| compound | space group | theory | result | expt. |
|---|---|---|---|---|
| Y3ZrCo6Al2 | R3m | PET-OMat-S (machine-learned potential) | arithmetic mean of the Voigt and Reuss shear moduli 45.76 GPa; Hill Young's modulus E_H 121.6 GPa; highest Γ-point phonon frequency of the simulation cell 383.2 cm-1; mixing enthalpy with respect to R-3m Zr2Co3Al and R-3m Y2Co3Al 13.81 meV atom⁻¹; ν_VRH 0.329; polycrystalline P-wave velocity 5.135 km/s | - |
| Ge2 Nb1 Si2 Ti3 | Pmmm, #47 | MACE-MPA-0 (machine-learned potential) | arithmetic mean of the Voigt and Reuss shear moduli 49.21 GPa; Hill Young's modulus E_H 131.6 GPa; ν_VRH 0.337; polycrystalline P-wave velocity 5.905 km/s; transverse acoustic velocity v_T in polycrystalline form 2.926 km/s; Debye temperature from elastic constants 389.5 K | - |
| Al1 B1 Cu2 Se4 | I-4, #82 | r²SCAN | arithmetic mean of the Voigt and Reuss shear moduli 40.30 GPa; Hill Young's modulus E_H 104.1 GPa; c11 117.9 GPa; c12 61.90 GPa; c13 67.06 GPa | - |
| C2 In1 Ti4 Zn1 | P-6m2, #187 | MACE-MPA-0 (machine-learned potential) | arithmetic mean of the Voigt and Reuss shear moduli 71.67 GPa; Hill Young's modulus E_H 182.6 GPa; c11 255.9 GPa; c12 103.8 GPa; c13 79.28 GPa; c33 192.4 GPa | - |
| As2 In3 P1 | I-4m2, #119 | GGA-PBEsol | arithmetic mean of the Voigt and Reuss shear moduli 27.94 GPa; Hill Young's modulus E_H 72.36 GPa; c11 102.2 GPa; c12 28.12 GPa; c13 46.65 GPa; c33 82.53 GPa | - |
| B3 ZnO | - | PET-OMAD-S (machine-learned potential) | arithmetic mean of the Voigt and Reuss shear moduli 38.53 GPa; Hill Young's modulus E_H 106.1 GPa; c11 169.4 GPa; c12 129.8 GPa; c44 59.95 GPa; ν_VRH 0.376 | ZnO (P63mc): Young's modulus 123 GPa, Poisson's ratio 0.345 (isotropic average of measured elastic constants); ZnO (zincite, P63mc): shear modulus 46.3 GPa (single crystal, 298 K, constant electric field) |
| Mo2 O8 Pb1 Sr1 | I-4, #82 | PET-OMat-S (machine-learned potential) | arithmetic mean of the Voigt and Reuss shear moduli 26.03 GPa; Hill Young's modulus E_H 68.76 GPa; highest Γ-point phonon frequency of the simulation cell 810.7 cm-1; mixing enthalpy with respect to I41/a PbMoO4 and I41/a SrMoO4 -0.413 meV atom⁻¹; ν_VRH 0.321; polycrystalline P-wave velocity 4.219 km/s | - |
| YNi2Zn | R-3m | SevenNet-l3i5 (machine-learned potential) | arithmetic mean of the Voigt and Reuss shear moduli 33.73 GPa; Hill Young's modulus E_H 91.01 GPa; c11 178.6 GPa; c12 99.93 GPa; c13 60.95 GPa; c33 130.6 GPa | - |